Computed values

Measurements on O2 Te1 (P41212) find a cohesive energy of 3.57 eV per atom (heats of formation). Measurements on O2 Te1 (paratellurite, P41212) find a density of 5.9 g/cm³ (single crystal, 293 K). Within r2SCAN+rVV10, tetragonal O2 Te1 (space group I4₁/a, tetragonal) is found to have a mass density of 6.02 g/cm³, an E_compound − E_competing phases of 42 meV atom⁻¹ and an atomization energy per atom of 3.81 eV per atom.
cubic Cd1 Po1 (space group Fm-3m, cubic) was studied in r2SCAN+rVV10, where its heat of formation equals -0.22 eV per atom.
HgIBr (space group Cc) was studied in r2SCAN+rVV10, where its net magnetization equals 0.00 Bohr magnetons per atom.
CaBiBr2 (space group R-3m) was studied in r2SCAN+rVV10, where its heat of formation equals -1.70 eV per atom.
Experimentally, Ag1 Bi1 Te2 (P-3m1) has a volume of 29.89 Å³/atom (diffraction). Within r2SCAN+rVV10, rhombohedral Ag1 Bi1 Te2 (space group R-3m, rhombohedral) is found to have an average volume per atom of 29.1 Å3/atom.
tetragonal Cd2 Li2 Sr1 (space group I4/mmm, tetragonal) (wavelength: 230, thickness: 10) was studied in r2SCAN+rVV10, where its smallest principal plasma frequency ħω_p equals 5.35 eV, its reflectance (230 nm) equals 30 %, its plasmonic figure of merit −ε′/ε″ at 230 nm equals 0.33, its CIE L* equals 89, its CIELAB a* equals 1 and its yellowness (b*) equals 14.
monoclinic Bi1 O2 Rb1 (space group C2/c, monoclinic) was studied in HSE06, where its average volume per atom equals 22.1 Å3/atom.
Within r2SCAN+rVV10, cubic As1 Ir1 Sr1 (space group P2₁3, cubic) is found to have a mass density of 8.52 g/cm³, an atomization energy per atom of 5.08 eV per atom and a density of states at the Fermi level of 0.207 per eV per atom.